Simulation summary

Task: estimate the GGA-PBEsol result for Ge1 Te1 (Pnma, no. 62) (remark: doubtful).
Answer: volume per atom 26 Å³/atom
Experimentally, Ge1 Te1 (Fm-3m) has a volume of 27.16 Å³/atom (diffraction).

Q: What does PET-OMat-S (machine-learned potential) give for Si3 Sn1 (P3m1, no. 156)?
A: The volume per atom is 24 Å³/atom.

Task: estimate the GGA-PBEsol result for Fe6 Pd1 Pt1 (P4/mmm, no. 123).
Answer: volume per atom 12 Å³/atom

Task: estimate the SevenNet-0 (machine-learned potential) result for Hf1 Mo1 Ni1 (Imma, no. 74) (-1.5% biaxial strain parallel to (001)).
Answer: volume per atom 16 Å³/atom

Task: estimate the GGA-PBE result for Ag (Fm-3m, no. 225).
Answer: volume per atom 18 Å³/atom
As measured, it has a volume of 16.87 Å³/atom (diffraction).

Task: estimate the PET-OMat-S (machine-learned potential) result for Al2 As1 Sb1 (P3m1, no. 156) (-1% biaxial strain parallel to (0001)).
Answer: volume per atom 26 Å³/atom

Q: What does GGA-PBEsol give for antiperovskite Cr3GaN (Pm-3m, no. 221) (+2% biaxial strain parallel to (001))?
A: The volume per atom is 11 Å³/atom.

Q: What does GGA-PBEsol give for FePtNi6 (P4/mmm)?
A: The volume per atom is 11 Å³/atom.

Q: What does rev-vdW-DF2 give for Bi1 Ge1 S4 Sb1 (R3m, no. 160)?
A: The volume per atom is 24 Å³/atom.

Q: What does GGA-PBE give for Co1 Ge1 Ni1 Si1 (Pmc21, no. 26) (-2.25% biaxial strain parallel to (100))?
A: The volume per atom is 13 Å³/atom.

Q: What does GGA-PBE give for C3 Nb1 Ta2 (P-3m1, no. 164) (pressurized to 6 GPa)?
A: The volume per atom is 11 Å³/atom.

Q: What does DFT-LDA give for Ag1 Al1 Sb2 Te5 (P3m1, no. 156)?
A: The volume per atom is 28 Å³/atom.

Task: estimate the SevenNet-0 (machine-learned potential) result for Ag3 Co1 (Cmmm, no. 65).
Answer: volume per atom 16 Å³/atom

Task: estimate the PET-OMAD-S (machine-learned potential) result for Ge1 Si9 (R3m, no. 160) ([0001] axis strained uniaxially by +0.8%).
Answer: volume per atom 20 Å³/atom

Task: estimate the r2SCAN+rVV10 result for Co9 Ta2 W1 (R3m, no. 160) ([11-20] axis strained uniaxially by +1.5%).
Answer: volume per atom 12 Å³/atom

Task: estimate the PET-OMat-S (machine-learned potential) result for B2 Mo5 Si1 (I4/mcm, no. 140) (pressurized to 15 GPa).
Answer: volume per atom 12 Å³/atom
Experiment gives B2 Mo5 Si1 (I4/mcm) at ambient pressure a volume of 12.46 Å³/atom (diffraction).

Q: What does GGA-PBEsol give for PtCuAl (F-43m)?
A: The volume per atom is 15 Å³/atom.

Q: What does PET-OMat-S (machine-learned potential) give for C2 Mn5 Sc1 Sn2 (I4/mmm, no. 139)?
A: The volume per atom is 13 Å³/atom.

Task: estimate the GGA-PBEsol result for akimotoite (MgSiO3) (R-3).
Answer: volume per atom 9 Å³/atom
When it is measured, the volume is 8.75 Å³/atom (diffraction).

Task: estimate the PET-MAD-S 1.6 (machine-learned potential) result for Mo1 Nb1 Si6 Ta1 (P2, no. 3) ([001] axis strained uniaxially by +1%).
Answer: volume per atom 14 Å³/atom

Q: What does Stillinger-Weber (force field) give for Hg1 Te2 Zn1 (R3m, no. 160)?
A: The volume per atom is 31 Å³/atom.

Task: estimate the Stillinger-Weber (force field) result for S3 Se2 Zn5 (R3m, no. 160) ([1-100] axis strained uniaxially by -2%).
Answer: volume per atom 21 Å³/atom

Q: What does GGA-PBEsol give for YBa2Cu3O7 (Pmmm) (-3% biaxial strain in the (010) plane)?
A: The volume per atom is 13 Å³/atom.
In experiments on unstrained YBa2Cu3O7 (Pmmm), the volume is 13.28 Å³/atom (diffraction).

Task: estimate the PET-OMAD-S (machine-learned potential) result for O3 W1 (P4/nmm, no. 129).
Answer: volume per atom 14 Å³/atom
Experiment gives it a volume of 13.83 Å³/atom (diffraction).